AlB5N6 [P-62m] (+1.5% uniaxial strain along [1-100]) was studied in r2SCAN+D3(BJ), where its volume per atom equals 9.6 Å³/atom. ordered GaTe₀.₅Se₀.₅ [No. 160] was studied in PBE+D3(BJ), where its volume per atom equals 27.2 Å³/atom. Within DFT (PBEsol), CsRbAgInCl6 [F-43m] is found to have a volume per atom of 27.6 Å³/atom. Within DFT (PBEsol), silver indium sulfide (AgIn₅S₈) [No. 216] (+1% (001) biaxial strain) is found to have a volume per atom of 22.6 Å³/atom. Within PBEsol+D3, MgCdS2 [R3m] is found to have a volume per atom of 23.5 Å³/atom. Within DFT (PBE), titanium cobalt nickel silicide (Ti₃Co₂Ni₂Si₅) [No. 25] is found to have a volume per atom of 14.2 Å³/atom. Measurements on unstrained CuGaSe2 (I-42d) find a volume of 21.76 Å³/atom (293 K, diffraction). Within PBEsol+D3(BJ), chalcopyrite CuGaSe2 [I-42d] (-0.5% uniaxial strain along [001]) is found to have a volume per atom of 21.5 Å³/atom. TiCoAl₄ intermetallic [No. 166] was studied in PET-OMat-S (machine-learned potential), where its volume per atom equals 17.4 Å³/atom. Within DFT (PBEsol), AgGaSeS [No. 24] (-1% (001) biaxial strain) is found to have a volume per atom of 22.6 Å³/atom. In the lab, unstrained WC (P-6m2) shows a volume of 10.38 Å³/atom (diffraction). Within SevenNet-l3i5 (machine-learned potential), tungsten carbide (WC) [No. 63] (-1.2% uniaxial strain parallel to [100]) is found to have a volume per atom of 11.0 Å³/atom. Sn2GeSi [R3m] was studied in LAK, where its volume per atom equals 29.7 Å³/atom. Within MACE-MPA-0 (machine-learned potential), ordered Ge₁.₅Si₁.₅N₄ [No. 9] (pressurized to 5 GPa) is found to have a volume per atom of 11.4 Å³/atom. In experiments on LaFeO3 (Pnma) at ambient pressure, the volume is 12.10 Å³/atom (50 K, diffraction). lanthanum iron oxide (LaFeO₃) [No. 221] (pressurized to 3 GPa) was studied in PET-OMat-S (machine-learned potential), where its volume per atom equals 12.1 Å³/atom. Ge₅Si [No. 156] was studied in GFN1-xTB (tight binding), where its volume per atom equals 23.9 Å³/atom. Within DFT (PBE), AgInOTe [No. 156] is found to have a volume per atom of 23.4 Å³/atom. Measurements on unstrained AlN (P63mc) find a volume of 10.43 Å³/atom (diffraction). layered hexagonal AlN [P63/mmc] (-0.75% biaxial strain in the (10-10) plane) was studied in SevenNet-l3i5 (machine-learned potential), where its volume per atom equals 9.8 Å³/atom. TiNbNi2Si4 [P2/m] was studied in MACE-MPA-0 (machine-learned potential), where its volume per atom equals 13.6 Å³/atom. Within PBE+D3(BJ), LuGaSn intermetallic [No. 74] (pressurized to 3 GPa) is found to have a volume per atom of 21.6 Å³/atom. Within MACE-MPA-0 (machine-learned potential), ordered Si₀.₅Ge₀.₅O₂ [No. 119] is found to have a volume per atom of 9.8 Å³/atom. Within DFT (PBE), HgSiBi₂ [No. 156] (pressurized to 3 GPa) is found to have a volume per atom of 33.5 Å³/atom. Within DFT (PBE), MoRu₂Al intermetallic [No. 225] is found to have a volume per atom of 14.3 Å³/atom. Experimentally, CuScO2 (P63/mmc) at ambient pressure has a volume of 12.79 Å³/atom (250 K, diffraction). Within r2SCAN meta-GGA, CuScO2 [P-6m2] (at 7.5 GPa) is found to have a volume per atom of 11.7 Å³/atom. Within DFT (PBEsol), GaAl₂PAs₂ [No. 156] (+2% (0001) biaxial strain) is found to have a volume per atom of 22.6 Å³/atom. barium yttrium titanium oxide (Ba₂YTi₃O₈) [No. 123] was studied in DFT (PBE), where its volume per atom equals 13.1 Å³/atom. PtWS₂Te₂ [No. 156] was studied in rev-vdW-DF2, where its volume per atom equals 22.0 Å³/atom. Within PET-OMat-S (machine-learned potential), YNi₂B₂C [No. 139] is found to have a volume per atom of 10.9 Å³/atom. RuNi2AgAl4 [R-3m] (+2.4% biaxial strain in the (0001) plane) was studied in DFT (PBE), where its volume per atom equals 14.0 Å³/atom. Ge15Si [Pm] (at 3 GPa) was studied in PET-MAD-S 1.6 (machine-learned potential), where its volume per atom equals 21.8 Å³/atom. strontium palladium mercury oxide (Sr₂PdHgO₄) [No. 123] was studied in DFT-LDA, where its volume per atom equals 16.5 Å³/atom. Within PET-OMat-S (machine-learned potential), ordered HgSe₀.₅Te₀.₅ [No. 166] (pressurized to 1.5 GPa) is found to have a volume per atom of 26.0 Å³/atom. TaNbN [Cm] (+4.5% biaxial strain in the (001) plane) was studied in PET-OMAD-S (machine-learned potential), where its volume per atom equals 13.8 Å³/atom. GeSi4 [R3m] (+1.5% biaxial strain in the (0001) plane) was studied in GFN1-xTB (tight binding), where its volume per atom equals 22.9 Å³/atom.